Calculations on CsCl-type LiPd in Pm3̄m with HSE06 hybrid DFT yield a volume of 13.1 Å³/atom. Experiment gives LiPd (Pm-3m) a volume of 13.19 Å³/atom (diffraction). With HSE06 hybrid DFT, we obtain for Nb2CuCS2 in P3m1 a volume of 14.6 Å³/atom. Calculations on AlZn₂NO₂ in Cmc2₁ with r2SCAN meta-GGA yield a volume of 11.3 Å³/atom. Calculations on Li₂La₂Mg₂Si₃Ge in C2 with HSE06 hybrid DFT yield a volume of 20.8 Å³/atom.